Benchmark for CH8N3O3P (P21)

Volume: expt.: 9.54 Å³/atom (293 K, diffraction) | calculated: r²SCAN+rVV10 8.89 Å³/atom